Calculated properties

| compound | space group | case | functional | result | observed |
|---|---|---|---|---|---|
| ordered Ge0.5Si0.5O2 | P-42_1m | biaxially strained by -2.4% in the (100) plane | rigid-ion Morse (force field) | energy relative to the unstrained cell 19.33 meV/atom; mean in-plane stress, positive in tension -14.88 GPa | - |
| ordered Sn0.2Si0.8C | R3m | - | DFT (PBE) | mean electron mass 0.39 electron masses | - |
| ordered Mg0.4Cd0.6Se0.2Te0.8 | Cm | - | PBE0@PBE | computed smallest direct gap 2.497 eV | - |
| LaBiO3 | R3c | +2% uniaxial strain parallel to [0001] | SevenNet-l3i5+D3(BJ) (machine-learned potential) | energy relative to the unstrained cell 0.928 meV/atom; uniaxial stress, positive in tension 0.892 GPa | - |
| ordered Ga0.5Al0.5As0.5Sb0.5 | R3m | biaxially strained by +2% in the (0001) plane | GW (G0W0@PBE) | computed smallest direct gap 0.769 eV | - |
| Fe3Ni5Zn2 | P4/mmm | - | DFT (PBE) | density of states within about 0.2 eV of the Fermi level 0.592 states/eV per atom; spin polarisation near the Fermi level -36.90 %; largest spin moment on one atom 2.681 μB | - |
| AgGaOS | Pmm2 | - | DFT (PBEsol) | lattice constant a 3.270 Å; lattice constant b 3.640 Å; lattice constant c 5.678 Å; density 5.545 g/cm³; mean distance to the nearest neighbour 2.101 Å; shortest distance from S to its first shell of neighbours 2.270 Å | - |
| HfWO5 | Cm | biaxially strained by +0.5% in the (100) plane | PET-OMAD-S (machine-learned potential) | volume 14.2 Å³ per atom | - |
| θ-dinickel silicide | P6_3/mmc | - | revTPSS | volume 10.6 Å³ per atom | volume 10.51 Å³/atom (diffraction) |
| Li2AuCl3 | P-3m1 | - | DFT (PBE) | mean electron mass 0.48 electron masses | - |
| ordered Ga0.5Al1.5O3 | R3 | applied [1-100]–[11-20] shear of +2.25% | DFT (PBE) | mean distance to the nearest neighbour 1.881 Å; shortest distance from Ga to its first shell of neighbours 1.920 Å; longest distance from Ga to its first shell of neighbours 2.129 Å | - |
| AuAlTe2 | P3m1 | under biaxial strain of -3.6% in the (0001) plane, other dimensions fixed | optB88-vdW | density of states within about 0.2 eV of the Fermi level 0.271 states/eV per atom; mean Fermi velocity 2.917 10⁵ m/s; energy relative to the unstrained cell 23.38 meV/atom; mean in-plane stress, positive in tension -3.349 GPa | - |
| Sn4Ge9Si3 | P3m1 | +1.5% uniaxial strain along [0001] | PET-OMAD-S (machine-learned potential) | volume 25.2 Å³ per atom | - |
| ordered Ti3Ga0.5Al0.5C | P4/mmm | - | PET-OMat-S (machine-learned potential) | bulk modulus 150 GPa | - |
| Ca2OCl2 | Cmmm | - | DFT (r2SCAN) | computed smallest direct gap 4.380 eV | - |
| hcp Mg | P63/mmc | -2% biaxial strain in the (0001) plane | DFT (PBE) | density of states within about 0.2 eV of the Fermi level 0.404 states/eV per atom; mean Fermi velocity 10.01 10⁵ m/s; mean in-plane stress, positive in tension -1.658 GPa | - |